Computed values

At the PBE+D3(BJ) level, a 2D slab of HZO (C2/m, no. 12) (number of layers: 1) shows an EA of 3.37 eV.

At the DFT (LDA) level, a (001) film of ScN (about 11 Å thick, with Al for the outermost Sc) shows an EA of 5.45 eV.

When SnO (P4/nmm) is measured, the electron affinity is 3.8 eV (printed film about 4 nm thick, UPS). At the r²SCAN+rVV10 level, a 2D slab of α-tin monoxide (P4/nmm, no. 129) (4-layer) shows an EA of 3.96 eV.

At the DFT-r2SCAN level, scheelite zirconium germanate(001) surface (t$_{film}$ = 7.9 Å) shows an EA of 3.33 eV.

At the DFT-r2SCAN level, the (010) surface of InAl3N4 (Cm) (8.0 Å film) shows an EA of 3.58 eV.

At the DFT-PBEsol level, YScInN$_{3}$(110) surface (I4mm, no. 107) (t$_{film}$ = 9.5 Å) shows an EA of 3.10 eV.

Experimentally, GeS (Pnma) has an electron affinity of 4.11 eV (photoemission ionisation energy minus band gap). At the DFT (LDA) level, a 2D slab of α-germanium monosulfide (2-layer) shows an EA of 3.76 eV.

According to PBE+D3(BJ), a 2D slab of In$_{3}$Se$_{2}$S (Cm, no. 8) (number of layers: 1) (remark: doubtful) has an EA of 4.32 eV.

According to DFT-PBEsol, Al$_{2}$NP(11$\bar{2}$0) surface (P3m1, no. 156) (t$_{film}$ = 6.9 Å) has an EA of 3.81 eV.

In the lab, ZrO2 (phase not stated) shows an electron affinity of 2.4 eV. According to DFT-PBEsol, the (100) surface of ZrO2 (Pca21) (5.3 Å film) (remark: doubtful: a label or description may not fit the structure that was computed) has an EA of 3.61 eV.

According to vdW-DF-cx, a 2D slab of zirconium molybdate (P$\bar{3}$m1, no. 164) (2-layer) has an EA of 5.70 eV.

According to LAK, the (110) surface of MgCrO4 (I41/amd) (9.4 Å film) (remark: doubtful) has an EA of 5.92 eV.

According to SCAN, a sheet of BiSbSTe2 has an EA of 4.38 eV.

According to DFT-PBEsol, Ga$_{3}$PSb$_{2}$(010) surface (Imm2, no. 44) (t$_{film}$ = 6.3 Å) has an EA of 4.80 eV.

At the PBE+D3(BJ) level, a sheet of Janus SnSSe (P3m1) (2 layers) (remark: doubtful) shows an EA of 5.54 eV.

At the DFT-PBE level, the (11-20) ordered In0.2Ga0.2Al0.6As surface (R3m) (6.2 Å film) shows an EA of 4.80 eV.

At the DFT (LDA) level, a 2D slab of tungsten ditelluride (R3m, no. 160) (number of layers: 1) shows an EA of 3.81 eV.

At the DFT-PBE level, a 2D slab of platinum disulfide (P$\bar{3}$m1, no. 164) (2-layer) shows an EA of 4.53 eV.

At the BLYP+D3 level, GaAl$_{4}$Sb$_{5}$(11$\bar{2}$0) surface (R3m, no. 160) (t$_{film}$ = 6.5 Å) shows an EA of 4.18 eV.

At the DFT-PBEsol level, a (001)-oriented surface of arsenopyrite (iron arsenic sulfide) (t$_{film}$ = 5.3 Å) (remark: doubtful) shows an EA of 4.90 eV.

As measured, the (100) surface of Ga2O3 (C2/m) has an electron affinity of 4 eV (single crystal, (100) face, photoemission spectroscopy). According to DFT-PBE, the (100) surface of β-Ga2O3 (C2/m) (17.9 Å film) has an EA of 4.72 eV.

At the rev-vdW-DF2 level, a 2D slab of SnBiSbTe$_{4}$ (R3m, no. 160) (2-layer) (remark: doubtful) shows an EA of 4.63 eV.

At the DFT-r2SCAN level, scheelite-type strontium molybdate(001) surface (t$_{film}$ = 6.1 Å) shows an EA of 3.03 eV.

According to optB88-vdW, BaZn$_{2}$P$_{2}$(101) surface (I4/mmm, no. 139) (t$_{film}$ = 3.8 Å) has an EA of 3.81 eV.